DFT results

formula & space group & functional & result & experiment \\
\hline
Ti$_2$GeSi & P2$_1$/m & DFT (PBEsol) & formation energy -0.76 eV/atom & - \\
cubic titanium disulfide & Fd-3m & r2SCANh & average volume per atom 19.7 Å3/atom & TiS2 (C2/m): volume 39.12 Å³/atom (diffraction) \\